Calculated properties

r²SCAN+D3(BJ) predicts that monoclinic C$_{2}$I$_{4}$O$_{2}$Pt$_{2}$ (C2/c) (under biaxial strain of +1.6% in the (010) plane, other dimensions fixed) (remark: doubtful) has a CBM effective mass of 2.16 m_0.

BEEF-vdW predicts that Pb2MnWO6 (C2/m) (spins up-up-down) has a magnetization M of 0.17 μB/atom.

DFT (LDA) gives tetragonal SrAuGa$_{6}$ (P4/mmm) an E$_{f}$ of -0.40 eV per atom.

SevenNet-l3i5 (machine-learned potential) gives PbZn4Se2Te3 (C2/m) (at 1.5 GPa) a mean atomic volume of 24.5 Å^3/atom.

PET-OMat-S (machine-learned potential) predicts that rhombohedral Hg$_{6}$S$_{5}$Te (R3) has an arithmetic mean of the Voigt and Reuss shear moduli of 13.60 GPa, an E$_{Hill}$ of 37.02 GPa, a second-order elastic constant C$_{11}$ of 63.69 GPa, a second-order elastic constant C$_{12}$ of 39.21 GPa, a second-order elastic constant C$_{13}$ of 30.35 GPa and a second-order elastic constant C$_{33}$ of 72.66 GPa.

DFT-HSE06 gives karrooite (MgTi$_{2}$O$_{5}$) (Cmcm) (-0.8% equibiaxial strain in (010)) a calculated band-gap energy of 4.44 eV. Measurements on unstrained MgTi2O5 (pseudobrookite, Cmcm) find a band gap of 3.4 eV.

r²SCAN+rVV10 predicts that monoclinic CrSBr (C2/m) has a magnetization M of 1.00 μB/atom. When CrSBr (orthorhombic layered van der Waals, Pmmn) is measured, the saturation moment per atom is 0.9167 μB (single crystal, in a saturating field, magnetization).

DFT-r2SCAN predicts that PtZn7Ni (Fmm2) has a bulk modulus K of 124 GPa.

rev-vdW-DF2 predicts that Hf2ZrNbS8 (P3m1) (+1.6% uniaxial strain along [1-100], other dimensions held) has a density of states within about 0.4 eV of the Fermi energy of 0.242 states/eV per atom, a strain-induced change in total energy of 2.292 meV per atom and a longitudinal stress in uniaxial tension (+) or compression (−) of 2.215 GPa.

DFT-r2SCAN predicts that Sn2Pb13Si (P3m1) has an E$_{f}$ of 0.23 eV per atom.

DFT-r2SCAN predicts that Pb3ZrHf2O9 (Cm) has a crystal density of 9.334 g cm⁻³, a ⟨d$_{NN}$⟩ of 2.111 angstrom, a length of lattice vector a of 10.27 angstrom, a lattice parameter b of 5.855 angstrom, a unit-cell parameter c of 7.184 angstrom and a lattice angle β of the conventional cell of 90.48 deg.

PBEsol+DMFT gives orthorhombic MnFe$_{5}$PtNi (Amm2) a maximum long-time d-shell magnetic moment in the paramagnetic phase of 3.313 μB and a largest instantaneous d-shell moment m$_{inst}$ of 3.528 μB.

DFT-PBEsol predicts that orthorhombic YMnFeSi$_{2}$ (F222) (P = 6 GPa) has a density of states within about 0.4 eV of the Fermi energy of 0.740 states/eV per atom, a spin polarization near the Fermi level of -34.48 % and a maximum atom-resolved spin moment of 1.742 μB.

MACE-MPA-0 (machine-learned potential) gives cubic Ti$_{2}$Ni$_{6}$B (Fm-3m) a lowest q = 0 optical phonon frequency ν$_{opt}$ (minus sign if imaginary) of 99.99 cm⁻¹.

HLE17 gives monoclinic Pb$_{3}$Sb$_{2}$O$_{8}$ (C2/m) (+1.5% equibiaxial strain in (001)) a calculated band-gap energy of 2.23 eV.

BEEF-vdW predicts that orthorhombic Ca$_{8}$Hg$_{6}$AlCd (Cmmm) has a density of states within about 0.4 eV of the Fermi energy of 0.616 states/eV per atom.

MACE-MPA-0 (machine-learned potential) predicts that Au4CuSn4 (I-42m) (remark: without LO-TO splitting) has a highest Γ-point phonon frequency of 178 cm⁻¹.

rev-vdW-DF2 predicts that Hf2VS4Se2 (Cm) has a magnetization M of 0.12 μB/atom.

DFT-r2SCAN predicts that monoclinic Mn$_{3}$FeGe$_{2}$F$_{12}$ (C2) (at the lattice parameters of Mn$_{3}$FeSn$_{2}$F$_{12}$) has a ⟨d$_{NN}$⟩ of 1.994 angstrom and an avg. NN distance at the Ge site (6 neighbors) of 2.383 angstrom.

SCC-DFTB+LJ (tight binding) predicts that triclinic C$_{10}$H$_{6}$O$_{2}$ (P-1) has a calculated band-gap energy of 3.44 eV.

MVS predicts that rhombohedral Pt$_{2}$S$_{3}$ (R-3m) (P = 4.5 GPa) has a density of states within about 0.2 eV of the Fermi energy of 0.209 states/eV per atom.

SCAN+rVV10 gives monoclinic BaRuO$_{3}$ (P2$_{1}$/m) an E$_{f}$ of -1.99 eV per atom.

SCAN+rVV10 predicts that tetragonal Ni$_{5}$GaP (P4/mmm) (-0.8% equibiaxial strain in (100)) has a density of states within about 0.2 eV of the Fermi energy of 0.168 states/eV per atom.

rev-vdW-DF2 gives monoclinic PtSi$_{2}$O$_{4}$ (P2$_{1}$/c) ([100] axis strained uniaxially by -2%) a mean atomic volume of 10.6 Å^3/atom.

TASK predicts that Cd2Mg6S5Te3 (P3m1) has a calculated band-gap energy of 1.86 eV.

DFT-PBEsol gives monoclinic Ge$_{2}$Bi$_{2}$Te$_{5}$ (Cm) a mean atomic volume of 31.1 Å^3/atom.

HSE06+D3 predicts that C9H7P3 (P-1) (-1% biaxial strain in the (001) plane) has a calculated smallest direct gap of 1.967 eV, a strain-induced change in total energy of -0.043 meV per atom and a mean in-plane stress (negative in compression) of -0.144 GPa.

DFT-HSE06 predicts that tetragonal CsPbBr$_{3}$ (+2.4% equibiaxial strain in (001)) has a perpendicular strain ε$_{⊥}$ along the (001) normal of -1.087 %.

SG4 gives triclinic Ta$_{2}$SnS$_{6}$ (P1) (ordered Cm structure) a calculated band-gap energy of 0.16 eV.

PET-OMat-S (machine-learned potential) gives NbTiCo10 (P312) (at 1.5 GPa) a mean atomic volume of 11.5 Å^3/atom.

PBEsol+D3 predicts that monoclinic SbS$_{2}$ (C2/m) has a calculated smallest direct gap of 0.724 eV.

M06 gives MoO3-II (P21/m) (-1% biaxial strain in the (001) plane) an E$_{onset}$ (α = 10 μm⁻¹) of 5.107 eV, a reflectance at 589 nm of 15.49 %, a n at 589 nm of 2.298, an extinction coefficient k at 589 nm of 0.000, a n at 193 nm of 3.123 and an extinction coefficient k at 193 nm of 1.345. When unstrained MoO3 (Pnma) is measured, the refractive index is 2.3.